Computed values

According to DFT (PBEsol), a neutral vacancy on the fluorine sublattice (next to 1 Cr) in weberite-type Na2NiCrF7 (44-atom host supercell) (remark: not the ground state; doubtful: the moment doesn't fit the electron count, so bands are partly filled on this k-mesh) has a calculated widest band gap in the vicinity of the Fermi level of 0.575 eV and a calculated occupied-unoccupied gap of 0.000 eV.
According to BLYP, a neutral vacancy on the zinc sublattice in Cr2ZnC (P6_3/mmc) (32-atom host supercell) has an electronic DOS in a window of about ±0.4 eV centered on the Fermi energy of 0.937 states/eV per atom and a spin polarisation of the electronic states near the Fermi level of 1.40 %.
At the DFT-LDA level, a (110) surface slab of Fe2PtAu (≈8-Å-thick layer) shows a net magnetization of 1.54 μB per atom.
At the r2SCAN meta-GGA level, WMo2CrC4 (Imm2) shows a formation enthalpy of -0.09 eV/atom.
According to DFT-LDA, a platinum dopant on a ruthenium site (site 5 of 8) in Ru4IrNi2 (P3m1) (with 12.5% platinum) has an electronic DOS in a window of about ±0.4 eV centered on the Fermi energy of 1.180 states/eV per atom.
According to DFT (PBEsol), a (100) surface slab of Y4Al2O (≈11-Å-thick layer with the outermost Y substituted by Er, indices in the ordered crystal's lattice basis) has an average distance from each atom to its closest neighbor of 2.601 Å, a vertical height h between the lowest and highest atoms of 9.651 Å and a dNN between a substituted site and the rest of the film of 2.289 Å.
At the DFT-LDA level, an Y5Ir2(001) slab (C2/c) (thickness t = 3.5 Å) shows a WF of 2.17 eV.
At the r2SCAN meta-GGA level, a Hf2CuGe(001) slab (P2_1/m) (thickness t = 14.0 Å) shows a WF of 3.40 eV.
According to HSE06 hybrid DFT, a (110) film of Hf3RhCu2 (about 9 Å thick ({110} on the underlying cubic axes), with Au for the outermost Cu) has a calculated bandgap energy of 0.00 eV.
According to SevenNet-0 (machine-learned potential), Sr4Zn4Bi3AsF4 (I4mm) has a G_Hill of 12.06 GPa, a VRH Young's modulus of 33.27 GPa, a highest phonon frequency at q = 0 for the cell used in the calculation of 247.1 1/cm, an excess enthalpy over a mechanical mixture of P4/nmm SrZnBiF and P4/nmm SrZnAsF of 6.154 meV per atom and a Poisson's ratio νH in the Hill approximation of 0.380.
At the HSE06 hybrid DFT level, Rh4P4Se3S (R3) shows a strong-absorption onset (α = 10 μm⁻¹) of 2.486 eV, an optical reflectance for 589 nm light of 39.00 %, a refractive index at a wavelength of 589 nm of 4.326, an Im(ñ) at 589 nm of 0.003, a refractive index at a wavelength of 193 nm of 2.080 and an Im(ñ) at 193 nm of 2.144.
In the lab, undoped AgInTe2 (I-42d) shows a band gap of 0.96 eV. At the HSE06 hybrid DFT level, Sb substituting for Ag in AgInTe2 (I-42d) (1 in 8) shows a calculated widest band gap in the vicinity of the Fermi level of 0.654 eV and a calculated occupied-unoccupied gap of 0.000 eV.
In experiments on VSi2 (P6422), the volume is 12.82 Å³/atom (diffraction). At the DFT (PBEsol) level, hexagonal vanadium disilicide shows a volume of 12.5 Å³ per atom.
According to DFT (PBEsol), a copper dopant on a chromium site in C15 NbCr2 (1 of 16 replaced) has a substitution energy of 0.60 eV.
According to DFT (PBEsol), a neutral vacancy on the magnesium sublattice in ordered Mg0.5Hg0.5Se (P2_1/m) (32-atom supercell, referenced to the pure elements) has a defect formation enthalpy ΔHf of 4.02 eV.
At the DFT (PBEsol) level, TiIrGe (P6_3/mmc) shows an electronic DOS in a window of about ±0.4 eV centered on the Fermi energy of 0.617 states/eV per atom.
According to HSE06+D3(BJ), an arsenic dopant on a sulfur site (site 3 of 3) in ZrSn2S3Se3 (P3m1) (1 of 12 replaced) (remark: doubtful: the run may have ended in a false, metastable or unconverged electronic or spin state) has a calculated widest band gap in the vicinity of the Fermi level of 0.745 eV and a calculated occupied-unoccupied gap of 0.000 eV.
At the DFT (PBEsol) level, KIBr (C2/m) shows a formation enthalpy of -1.27 eV/atom.
According to MACE-MPA-0 (machine-learned potential), ScZrRuFe (F-43m) (remark: without LO-TO splitting) has a highest phonon wavenumber at q = 0 (without LO–TO splitting) of 234 1/cm.
At the r2SCAN meta-GGA level, Hf substituting for Ag in Ag2O3 (Fdd2) (1 in 12) (remark: doubtful) shows a substitution energy of -10.17 eV.
At the PET-OMAD-S (machine-learned potential) level, Sc2AuAl3 (P63/mmc) shows a G_Hill of 57.84 GPa, a VRH Young's modulus of 144.3 GPa, a c11 of 172.3 GPa, a c12 of 47.46 GPa, a c13 of 61.96 GPa and a c33 of 170.8 GPa.
At the DFT (PBEsol) level, a Mn2Au3Al(110) slab (P4mm) (thickness t = 4.8 Å) shows a net magnetization of 1.40 μB per atom.
At the HSE06 hybrid DFT level, a Sn3As2S6(10-11) slab (P-3) (thickness t = 4.4 Å) shows a valence band maximum below the vacuum level of 4.90 eV.
According to DFT-LDA, a cadmium dopant on a gallium site in NiGaF6 (R-3) (1 of 4 replaced) (remark: doubtful: it includes the strain energy of another functional's geometry) has a substitution energy of 3.02 eV.
At the PET-OMat-S (machine-learned potential) level, Ti2NbCo (P4/mmm) shows a G_Hill of 39.94 GPa, a VRH Young's modulus of 109.9 GPa, a c11 of 200.2 GPa, a c12 of 154.5 GPa, a c13 of 110.8 GPa and a c33 of 185.6 GPa.
According to PBEsol+DMFT, a 2D sheet of Cu2Sb2S5 (C2/m) (thickness of 2 layers) has a largest paramagnetic-state d-shell local moment at long times of 0.029 Bohr magnetons, a maximum short-time (τ = 0) d-shell moment of 0.454 Bohr magnetons and a m*/m_band of 1.013.
According to r2SCAN+rVV10, neutral antisite platinum on the selenium sublattice (next to 3 Sn) in SnPtSe4 (P-3m1) (24-atom supercell, referenced to the pure elements) (remark: doubtful: it includes the strain energy of another functional's geometry) has a defect formation enthalpy ΔHf of 1.01 eV.
According to DFT (PBEsol), neutral antisite silicon on the germanium sublattice (site 5 of 12) in ordered Ge0.75Si0.25 (Cm) (silicon-rich, 64 atoms/cell) has a defect formation enthalpy ΔHf of 0.04 eV.
At the HSE12s level, a neutral vacancy on the iridium sublattice (site 3 of 3) in Sr2Ir4InSb3 (P-4m2) (40-atom host supercell) shows an electronic DOS in a window of about ±0.4 eV centered on the Fermi energy of 0.420 states/eV per atom.
At the optB88-vdW level, Ta substituting for Hf (4-fold site) in Hf2Ti6C5 (Cm) (1 in 4) (remark: doubtful: it includes the strain energy of another functional's geometry) shows a substitution energy of 0.00 eV.
According to r2SCAN meta-GGA, a neutral vacancy on the indium sublattice (site 1 of 3) in ordered In0.75Ga0.25As (Pm) (32-atom supercell, referenced to the pure elements) has a defect formation enthalpy ΔHf of 3.82 eV.
At the DFT-LDA level, a Ti2As(001) slab (I4/mmm) (thickness t = 14.1 Å) shows a calculated bandgap energy of 0.00 eV.